Computed values

ordered LiGaS1.5Se0.5 (C2) by HSE06 hybrid DFT => theoretical electronic band gap 3.94 eV
SnGeO4 (P21/c) by PET-OMat-S (machine-learned potential) => maximum zone-centre phonon frequency ω_max of the modelled cell 670.0 1/cm, energy relative to the composition-weighted average of SnO2 and GeO2 in their Pa-3 forms -0.223 meV/atom
LaLuO3 (Pnma), +2% uniaxial strain along [100] by r2SCAN meta-GGA => longest O–neighbour distance in the first coordination sphere 2.545 Å, strain averaged over the two transverse directions -0.620 %
Ti4Si2CN (P-3m1) by r²SCAN-L => volume per atom 12.6 Å^3/atom
β-beryllia by HSE06+BSE => E_b (lowest direct exciton) 0.781 eV, n(589 nm) with excitonic effects 1.764 [experiment: BeO (hexagonal, P63mc): refractive index = 1.72 (at 589 nm); BeO (wurtzite, P63mc): exciton binding energy = 175 meV, or 0.175 eV]
AgIn3Sb2Te2 (P-4m2), +1% biaxial strain in the (001) plane by BLYP => volume per atom 38.9 Å^3/atom
HfZr2 (P6/mmm) by AM05 => softest optical mode frequency at q = 0 (negative if unstable) 91.62 1/cm
CsScO2 (P4/nmm) by r2SCAN meta-GGA => volume per atom 19.4 Å^3/atom
hafnium(IV) selenide (HfSe2) (Pca2_1) by PBEsol0 (remark: without LO-TO splitting) => highest optical phonon frequency at Γ 243 1/cm
RuIr7 (Fm-3m) by PBEsol+SOC (remark: doubtful: it includes the strain energy of another functional's geometry) => formation enthalpy -0.02 eV per atom
Mo2Si3C5 (R3m), -1.5% [0001] uniaxial strain by vdW-DF3-opt1 => volume per atom 11.3 Å^3/atom
In2GaBSb3P (Pmm2) by HSE06 hybrid DFT => formation enthalpy 0.00 eV per atom
BaHfP2 (C2/m) by DFT (PBEsol) => density of states N(E) averaged over approximately E_F ± 0.4 eV 0.224 states/eV per atom, maximum zone-centre phonon frequency ω_max of the modelled cell 317.0 1/cm
Si2S3O (C2), +3% (010) biaxial strain by HSE06 hybrid DFT => theoretical electronic band gap 4.46 eV
ZnScSe2 (P4/mmm) by DFT-LDA => formation enthalpy -1.07 eV per atom
AuAg5 (P-62m) by DFT (PBEsol) => formation enthalpy -0.02 eV per atom
TaTi2Fe3Co3Si3 (Imm2) by rVV10 => density of states N(E) averaged over approximately E_F ± 0.4 eV 0.490 states/eV per atom, spin polarisation near the Fermi level 76.46 %, largest atomic spin magnetic moment 0.765 μB
ordered NaHgTe0.5Se0.5 (C2/m) by r²SCAN+rVV10 => volume per atom 29.1 Å^3/atom
ZrPdAl (P6_3/mmc) by vdW-DF-C09 => density of states N(E) averaged over approximately E_F ± 0.2 eV 0.485 states/eV per atom
La3RuZn2 (P4/mmm) by DFT (PBEsol) => density of states N(E) averaged over approximately E_F ± 0.2 eV 1.091 states/eV per atom
MgAg2SiSe4 (I-4) by r2SCAN meta-GGA => softest optical mode frequency at q = 0 (negative if unstable) 21.63 1/cm, mean clamped-ion dielectric constant 6.155, orientationally averaged refractive index in the long-wavelength limit 2.481
cesium hexafluoroaurate(V) (CsAuF6) (R-3) by r2SCAN meta-GGA => unit-cell edge length c 7.973 Å, D_calc 5.175 g/cc, average distance from each atom to its closest neighbor 2.060 Å [experiment: c = 8 Å (powder XRD)]
OsNO2F6 (Cmmm), at 6 GPa by r²SCAN+D3(BJ) => cell parameter a 6.241 Å, unit-cell edge length b 6.613 Å, unit-cell edge length c 5.372 Å, D_calc 5.245 g/cc, average distance from each atom to its closest neighbor 1.647 Å, ⟨d_NN⟩ (Os site, 6-fold coordination) 1.877 Å
LaSiAl3 (I4mm) by DFT (PBEsol) => bulk elastic modulus 81 GPa
In2ZnSiTe4 (I-42m) by r2SCAN meta-GGA => maximum zone-centre phonon frequency ω_max of the modelled cell 344.1 1/cm
tantalum diboride (TaB2) (Pmmn), in the unit cell of WB2 by DFT (PBEsol) => density of states N(E) averaged over approximately E_F ± 0.2 eV 0.498 states/eV per atom
LaZr5Al4 (P4/mmm) by PET-OMat-S (machine-learned potential) (remark: without LO-TO splitting) => highest optical phonon frequency at Γ 284 1/cm
Ca3Ti2O7 (I4/mmm) by RS-DDH => theoretical E_g^dir 4.250 eV [experiment: Ca3Ti2O7 (Cmc21): band gap = 3.94 eV (single crystal, 300 K, optical absorption)]
Fe3Zn (Cmmm) by rev-vdW-DF2 (remark: doubtful) => magnetic moment 0.65 μB per atom
LuNiAs (P6_3/mmc) by DFT (PBEsol) => D_calc 10.19 g/cc, average distance from each atom to its closest neighbor 2.508 Å, cell parameter a 3.970 Å, unit-cell edge length c 7.371 Å, ⟨d_NN⟩ (Lu site, 12-fold coordination) 2.941 Å
Sc6Al2O (Fm-3m) by DFT (PBEsol) => density of states N(E) averaged over approximately E_F ± 0.2 eV 0.943 states/eV per atom, Voigt–Reuss–Hill shear modulus 53.04 GPa, modulus of elasticity (Hill average) 131.5 GPa, elastic tensor component C11 135.7 GPa, elastic tensor component C12 58.64 GPa, elastic tensor component C44 65.72 GPa
FeCo2Ge (P4/mmm) by DFT-LDA => magnetic moment 1.25 μB per atom [experiment: FeCo2Ge (Fm-3m): saturation moment per atom = 1.42 μB (polycrystal, saturation magnetisation at 5 K)]